We ran DFT (PBE) on Hf2GeSiO8 in I-4 (remark: doubtful) and found that its directional harmonic mean hole mass ⟨1/m_h*⟩⁻¹ is 1.462 m0.
We ran DFT (PBEsol) on brunogeierite (GeFe2O4) and found that its mean density of states in a window of roughly ±0.4 eV centred on E_F is 0.473 states/eV per atom, its spin polarisation in the vicinity of the Fermi level is -97.91 % and its maximum site-projected spin moment is 3.704 Bohr magnetons. In the lab, GeFe2O4 (Fd-3m) shows an ordered moment of 4.05 μB (for Fe, 1.8 K, neutron powder diffraction).
We ran rev-vdW-DF2 on molybdenum trioxide (MoO3) in Cmcm (at a pressure of 4 GPa) and found that its average volume per atom is 11.7 Å³/atom. When MoO3 (Pnma) at ambient pressure is measured, the volume is 12.68 Å³/atom (293 K, diffraction).
We ran DFT (PBE) on SnSi2C3 in Cm and found that its unit-cell parameter a is 16.98 angstrom, its b is 3.260 angstrom, its cell length c is 5.676 angstrom, its theoretical density is 4.728 g/cm^3, its average nearest-neighbor distance is 1.935 angstrom and its angle between the a and c axes of the conventional cell is 109.5 deg.
We ran PBE+U on Cr8TlO13 in R-3 and found that its unit-cell parameter a is 7.840 angstrom and its cell length c is 14.09 angstrom.
We ran DFT (PBEsol) on Hf7CN6 in R-3m (-1% (0001) biaxial strain) and found that its average volume per atom is 11.3 Å³/atom.
We ran PET-MAD-S 1.6+D3(BJ) (machine-learned potential) on GeSi3C3Sn in Cm (uniaxial strain ε = +3% along [100]) and found that its elastic strain energy is 9.391 meV per atom and its uniaxial stress (+ tensile, − compressive) is 7.235 GPa.
We ran DFT (PBE) on Ba2ZrSi2O8 in P4bm (-1.5% (001) biaxial strain) and found that its (001) out-of-plane strain is 1.661 %.
When Na3Li2VO4 in Pmn2_1 is calculated with DFT (r2SCAN), the magnetic moment per atom is 0.20 μ_B/atom.
We ran PET-OMAD-S (machine-learned potential) on Mg2YCAs in P4mm (remark: without LO-TO splitting) and found that its ω_max(Γ) is 624 cm-1.
When W4Se7Te in P3m1 (-1.5% biaxial strain in the (0001) plane) is calculated with PBE+D3(BJ), the directional harmonic mean hole mass ⟨1/m_h*⟩⁻¹ is 1.558 m0, the elastic strain energy is 6.799 meV per atom and the average in-plane stress (tensile positive) is -3.579 GPa.
When SnZnSi2O6 in C2/c (+1.5% (100) biaxial strain) is calculated with DFT (PBEsol) (remark: doubtful), the directional harmonic mean hole mass ⟨1/m_h*⟩⁻¹ is 5.079 m0.
When Tl2Ba2CuO6 in I4/mmm (+1.5% biaxial strain in the (100) plane) is calculated with PET-OMAD-S (machine-learned potential), the average volume per atom is 15.9 Å³/atom. As measured, unstrained Tl2Ba2CuO6 (Cmce) has a volume of 15.87 Å³/atom (diffraction).
We ran rev-vdW-DF2 on manganese phosphorus trisulfide (MnPS3) in C2/m (-1.6% (001) biaxial strain) and found that its unit-cell parameter a is 5.898 angstrom, its b is 10.23 angstrom, its cell length c is 6.728 angstrom, its theoretical density is 3.114 g/cm^3, its average nearest-neighbor distance is 2.139 angstrom and its minimum first-shell distance around P is 2.036 angstrom. In experiments on MnPS3 (C2/m), a = 6.08 Å (on the paper's own axes).
When Cu2CdGeO4 in P-3m1 is calculated with MACE-MPA-0 (machine-learned potential) (remark: without LO-TO splitting), the ω_max(Γ) is 628 cm-1.
We ran DFT (r2SCAN) on Ga2Pb in P-3m1 and found that its average volume per atom is 23.6 Å³/atom.
When niobium oxytrichloride (NbOCl3) in P-42_1m (uniaxial strain ε = +2.4% along [100]) is calculated with rev-vdW-DF2 (remark: doubtful), the directional harmonic mean hole mass ⟨1/m_h*⟩⁻¹ is 2.410 m0.
We ran DFT (r2SCAN) on Ba2LaRuO6 in R-3 (remark: not the ground state) and found that its maximum site-projected spin moment is 1.631 Bohr magnetons. Measurements on Ba2LaRuO6 (P-1) find an ordered moment of 1.96 μB (powder, for Ru, neutron diffraction).
We ran optB88-vdW on HfTeSe in P-3m1 and found that its average volume per atom is 28.3 Å³/atom.
When ZrTiCo2Sb2 in P-4m2 is calculated with BLYP, the lowest zone-centre optic mode frequency (negative when imaginary) is 96.90 cm-1.
When LiInBr2 in P4/mmm is calculated with PET-OMAD-S (machine-learned potential), the average volume per atom is 25.0 Å³/atom.
We ran PW91 on Fe7Co in Cmmm and found that its mean density of states in a window of roughly ±0.2 eV centred on E_F is 0.910 states/eV per atom, its spin polarisation in the vicinity of the Fermi level is 23.35 % and its maximum site-projected spin moment is 2.467 Bohr magnetons.
We ran PET-OMat-S+D3(BJ) (machine-learned potential) on Na2HCl in R-3m and found that its arithmetic mean of the Voigt and Reuss shear moduli is 17.10 GPa, its Hill-averaged Young's modulus is 41.98 GPa, its elastic stiffness c11 is 48.29 GPa, its elastic stiffness c12 is 19.32 GPa, its elastic stiffness c13 is 11.32 GPa and its elastic stiffness c33 is 50.46 GPa.
When CaSO4 in F-43m (-2% uniaxial strain along [111]) is calculated with DFT (r2SCAN), the lowest zone-centre optic mode frequency (negative when imaginary) is -35.17 cm-1, the average high-frequency dielectric constant is 1.778, the long-wavelength refractive index n_∞ averaged over polarisation directions is 1.334 and the n_e − n_o is -0.003. Experiment gives unstrained CaSO4 (anhydrite, Cmcm) an electronic permittivity of 2.5 (polycrystal, optical frequencies), a refractive index of 1.59 (powder, pigment, mean index) and a size of the birefringence of 0.044 (single crystal, average value for the natural mineral).
When GdCu5 in P6/mmm is calculated with DFT (PBEsol), the total DOS at the Fermi energy is 0.618 states/eV per atom, the spin polarisation in the vicinity of the Fermi level is 7.81 % and the maximum site-projected spin moment is 6.955 Bohr magnetons.
We ran DFT-LDA on Mn2PBr in R3m (at a pressure of 6 GPa) and found that its magnetic moment per atom is 0.49 μ_B/atom.
We ran PBE0@PBE on rutile SnO2 in P42/mnm (-1% uniaxial strain along [001]) and found that its theoretical direct band gap is 3.507 eV. Measurements on unstrained SnO2 (tetragonal, P42/mnm) find a band gap of 3.6 eV.
We ran DFT (PBEsol) on Mg3ZnO4 in R-3m (uniaxial strain ε = +0.5% along [0001]) and found that its elastic strain energy is 0.225 meV per atom and its uniaxial stress (+ tensile, − compressive) is 1.494 GPa.
When LiCdPO4 in I-4 (+0.8% biaxial strain in the (110) plane) is calculated with DFT (PBE), the unit-cell parameter a is 5.034 angstrom, the cell length c is 7.667 angstrom, the theoretical density is 3.664 g/cm^3, the average nearest-neighbor distance is 1.719 angstrom, the minimum first-shell distance around Cd is 2.230 angstrom and the longest Cd bond length in the first coordination shell is 2.232 angstrom.
When PbSnSe2 in P4mm is calculated with DFT-LDA (remark: doubtful: the cell is unstable against strain in DFT), the elastic stiffness c11 is 22.94 GPa, the elastic stiffness c12 is 101.8 GPa, the elastic stiffness c13 is 27.94 GPa, the elastic stiffness c33 is 43.73 GPa and the elastic stiffness c44 is -5.33 GPa.
We ran PET-OMat-S (machine-learned potential) on Cu2Cr2PAs in P4mm and found that its lowest zone-centre optic mode frequency (negative when imaginary) is 90.87 cm-1.
We ran PET-OMat-S (machine-learned potential) on PbSnSTe in P4/mmm and found that its ΔH_f is -0.32 eV per atom.